Q: What does PBEsol give for InPSTe2 [Imm2] (under 1 GPa pressure) (remark: doubtful: it relaxed to a cell whose proportions differ from the given one's by over 8%)?
A: The density of states N(E) averaged over approximately EF ± 0.2 eV is 0.423 states/eV per atom.

Q: What does LAK give for cubic diamond (carbon)?
A: The mean atomic volume is 6 A^3/atom.
In the lab, it shows a volume of 5.67 Å³/atom (313 K, diffraction).

Q: What does PBEsol+DMFT give for AuAgNi2In [R3m]?
A: The computed energy band gap is 0.0 eV.

Task: estimate the r2SCAN result for a 2D slab of NbSnTe4.
Answer: mean nearest-neighbour (NN) spacing 2.840 Å, vertical distance between the top and bottom atoms 3.705 Å, a-axis length 3.779 Å, cell parameter along the b axis 7.169 Å and average Sn-site bond length (6 nearest neighbors) 3.082 Å

Q: What does PET-OMat-S (machine-learned potential) give for Sn2SeTe [P4/mmm]?
A: The mean atomic volume is 30 A^3/atom.

Task: estimate the r2SCAN result for GaMnIr2 [P4/mmm].
Answer: E_f -0.5 eV/atom

Q: What does vdW-DF-cx give for PbZn2O3 [Immm]?
A: The bulk modulus B is 137 GPa.

Task: estimate the r2SCAN result for Ta8N [P4_2/mnm] (remark: without LO-TO splitting).
Answer: highest phonon wavenumber at q = 0 (without LO–TO splitting) 682 cm⁻¹

Q: What does PBEsol give for Si2GeC3 [Cm] (-0.8% biaxial strain parallel to (100))?
A: The mean atomic volume is 11 A^3/atom.

Q: What does rVV10 give for C3H3BrN2S3 [P2_1/m]?
A: The hole conductivity effective mass (directional harmonic mean) is 2.381 m₀.

Q: What does HSE06+D3 give for C2HgN2O2 [Cmce]?
A: The mean atomic volume is 16 A^3/atom.

Q: What does HISS give for Ru7Rh2Ni [P3m1] (-4.5% (0001) biaxial strain, out-of-plane dimension fixed)?
A: The density of states N(E) averaged over approximately EF ± 0.2 eV is 0.564 states/eV per atom, the energy difference ΔE with respect to the unstrained lattice is 158.2 meV atom⁻¹ and the mean in-plane stress (negative in compression) is -49.77 GPa.

Task: estimate the PBEsol result for Sc4Te3Se [Cmmm].
Answer: mean atomic volume 23 A^3/atom

Task: estimate the RPA@r²SCAN result for Zr5Tl [P-62m].
Answer: E − E(Cmmm) 44.72 meV atom⁻¹

Q: What does r2SCAN give for RbY2TlSe4 [P-6m2] (-1% biaxial strain parallel to (11-20)) (remark: doubtful)?
A: The electron effective mass is 0.72 m₀.

Q: What does HSE06 give for GaAl3P3As [R3m]?
A: The mean atomic volume is 21 A^3/atom.